The (11-20) surface of FeCo3 in P-6m2 (6.1 Å thick film) was studied in PBEsol, where its N(E) within ~0.2 eV of EF equals 0.972 states/eV per atom and its largest local magnetic moment (spin contribution) equals 2.851 μB. Within WC, the (1 1 0) surface of zinc-blende BP (14.4 Å thick film) (remark: doubtful: it includes the strain energy of another functional's geometry) is found to have a surface energy σ of 2.22 J m-2. Vanadium replacing titanium (site 1 of 2) in LiTi3S6 in P-3m1 (on 1 of 12 sublattice sites) was studied in PBE+D3(BJ), where its lattice parameter along the a axis equals 3.363 Å, its lattice parameter c equals 17.12 Å, its mean dopant-site bond length (CN = 6) equals 2.406 Å and its ΔV_atom/V_atom equals -0.287 %. WFe2Al in Fm-3m was studied in vdW-DF (remark: not the ground state), where its N(E) within ~0.2 eV of EF equals 0.802 states/eV per atom, its Fermi-surface average of vF equals 1.823 10⁵ m/s, its spin polarization near EF equals 90.04 % and its largest local magnetic moment (spin contribution) equals 0.511 μB. Within PBE, the point defect Zn_{Si} in ordered PdGe0.5Si0.5 in Pmc21 (on 1 of 8 sublattice sites) is found to have a ΔE_sub of -0.22 eV. Within MACE-MPA-0 (machine-learned potential), Pt3Pd2 in R-3m is found to have a compression modulus of 213 GPa. Within r2SCAN, the point defect Sr_{K} in KSb2 in C2/m (16.7% Sr doping) is found to have a lattice parameter along the a axis of 13.22 Å, a b of 4.229 Å, a lattice parameter c of 8.400 Å, a mean dopant-site bond length (CN = 11) of 3.814 Å and a ΔV_atom/V_atom of -2.388 %. Within MACE-MPA-0 (machine-learned potential), the (11-20) surface of PtAuIn4 in R-3m (4.6 Å thick film) is found to have a surface energy σ of 0.61 J m-2. Li2Pd4BiAsO8 in P4mm was studied in SevenNet-0 (machine-learned potential), where its compression modulus equals 56 GPa. Within PBEsol, L10 CoPt in P4/mmm is found to have a lattice parameter along the a axis of 2.658 Å, a lattice parameter c of 3.657 Å, a mass per unit volume of 16.33 g/cm3, a mean nearest-neighbour (NN) spacing of 2.622 Å and a shortest interatomic distance of 2.622 Å. Experiment gives it a = 2.691, c = 3.684 Å (diffraction). Experiment gives CoPt (phase not stated) a density of 15.7 g/cm³ (X-ray density). Within PBE, the (0 0 1) surface of fcc Co (15.8 Å thick film) is found to have a surface energy σ of 2.53 J m-2. In experiments on Co (Fm-3m), the mean surface energy is 1.95 J/m² (solid-vapour, near melting point). Within LDA, a sheet of Janus SnSSe in P3m1 (1 layer) is found to have a cleaving energy of 0.28 J m-2. Within PBEsol, TiCrB4 in P6/mmm is found to have a N(E) within ~0.4 eV of EF of 0.507 states/eV per atom, a spin polarization near EF of 32.68 % and a largest local magnetic moment (spin contribution) of 0.914 μB. HfZrTi2O8 in Pm was studied in PBE, where its volume equals 11.1 Å3/atom. Within PBEsol, the (0 1 0) surface of ordered Ga0.5Al0.5Sb in Cm (11.0 Å thick film) is found to have a N(E) within ~0.2 eV of EF of 0.378 states/eV per atom. MgZnO2 in R-3m was studied in optB86b-vdW, where its calculated largest spacing between adjacent energy levels near the Fermi level equals 2.465 eV and its calculated HOMO-LUMO energy gap ΔEHL equals 2.465 eV. Experimentally, MgZnO2 (alloy, P63mc) has a band gap of 4.5 eV (film).